Q: What does LAK give for RbBa2P5O15 (space group Pc)?
A: The calculated energy band gap is 5.80 eV.

Q: What does r²SCANh give for zircon-type ErPO4 (remark: 4f levels left out)?
A: The calculated energy band gap is 7.93 eV.

Task: estimate the HSE06 with spin-orbit coupling result for HgIn2Te4 (space group I-42m) (geometry: r2SCAN-rVV10).
Answer: calculated energy band gap 0.89 eV
Experimentally, it has a band gap of 0.9 eV (defect stannite, single crystal, 300 K, direct, E perpendicular to c, electroreflectance).

Task: estimate the LAK result for Fe2BP3O12 (space group P63/m).
Answer: calculated energy band gap 2.59 eV

Q: What does HSE06, corrected for spin-orbit coupling give for tetragonal CsAuBr3 perovskite?
A: The calculated energy band gap is 1.53 eV.
Experiment gives CsAuBr3 (I4/mmm) an optical gap of 1.6 eV (distorted perovskite, optical reflectivity).

Task: estimate the HSE06 result for LiNO3 (space group R-3c).
Answer: calculated energy band gap 5.23 eV

Task: estimate the rev-vdW-DF2 result for pyrite-type RhSe2 (space group Pa-3).
Answer: calculated energy band gap 0.00 eV
Experimentally, RhSe2 (phase not stated) has an optical gap of 0.6 eV (298 K).

Q: What does PBE0 give for γ-Si3N4 (using the r²SCAN-relaxed structure)?
A: The calculated energy band gap is 5.50 eV.
When it is measured, the band gap is 4.8 eV (cubic spinel, powder, soft X-ray absorption and emission spectroscopy).

Task: estimate the HSEsol result for LiNb3O8 (space group P21/c).
Answer: calculated energy band gap 4.71 eV
In experiments on LiNb3O8 (P21/c), the band gap is 3.76 eV (powder, diffuse reflectance).

Task: estimate the HSE06, corrected for spin-orbit coupling result for KV2O4(IO3)3 (space group Ima2).
Answer: calculated energy band gap 2.93 eV

Q: What does CAM-B3LYP give for IrS2 (space group Pnma) (using the r²SCAN-relaxed structure)?
A: The calculated energy band gap is 3.72 eV.
Measurements on it find an optical gap of 0.9 eV (orthorhombic, polycrystal, p-type).

Task: estimate the r²SCAN0 result for KTP-type RbTiO(PO4).
Answer: calculated energy band gap 5.99 eV
Experiment gives it an optical gap of 3.35 eV (along b, polarized transmission).

Q: What does G₀W₀@r²SCAN give for CsBi3Se5 (space group Pnma) (geometry: r2SCAN-rVV10)?
A: The calculated energy band gap is 1.64 eV.

Q: What does HSE06 give for Nd4InSbS9 (space group P43212) (using the r²SCAN-relaxed structure) (remark: 4f levels left out)?
A: The calculated energy band gap is 3.12 eV.
When Nd4InSbS9 (tetragonal) is measured, the band gap is 2.12 eV.

Q: What does r²SCANh give for Cu2CoSnS4 (space group I-42m)?
A: The calculated energy band gap is 1.51 eV.

Task: estimate the r²SCAN+D3 result for rock-salt EuS.
Answer: calculated energy band gap 0.00 eV
In experiments on it, the band gap is 1.64 eV.

Task: estimate the r²SCANh result for tetragonal KN3.
Answer: calculated energy band gap 5.45 eV

Q: What does revTPSS give for bismite (Bi2O3)?
A: The calculated energy band gap is 2.24 eV.
Experimentally, it has a band gap of 2.8 eV (α, monoclinic).

Task: estimate the an optimally tuned hybrid with spin-orbit coupling result for InI (space group Cmcm) (geometry: r2SCAN-rVV10).
Answer: calculated energy band gap 1.57 eV

Task: estimate the HSE06 result for CoP3 (space group Im-3) (using the r²SCAN-relaxed structure).
Answer: calculated energy band gap 0.19 eV
Measurements on CoP3 (Im-3) find a band gap of 0.43 eV (skutterudite, 298 K).

Task: estimate the HSE06 result for Tl3PS4 (space group Pnma).
Answer: calculated energy band gap 3.06 eV
As measured, Tl3PS4 (Pnma) has a band gap of 2.2 eV (from P K emission and absorption edges, error 0.3 eV, X-ray emission and absorption).

Q: What does r²SCANh give for Rb2CuVS4 (space group Fddd)?
A: The calculated energy band gap is 2.17 eV.

Task: estimate the HSE06 result for elpasolite Cs2AgBiCl6 (geometry: r2SCAN-rVV10).
Answer: calculated energy band gap 2.76 eV
Measurements on Cs2AgBiCl6 (Fm-3m) find a band gap of 2.77 eV (elpasolite (double perovskite), powder, indirect).

Q: What does DD-RSH-CAM with spin-orbit coupling give for monoclinic La2Ti2O7 (using the r²SCAN-relaxed structure)?
A: The calculated energy band gap is 5.60 eV.
In experiments on La2Ti2O7 (P21), the band gap is 3.8 eV (monoclinic perovskite).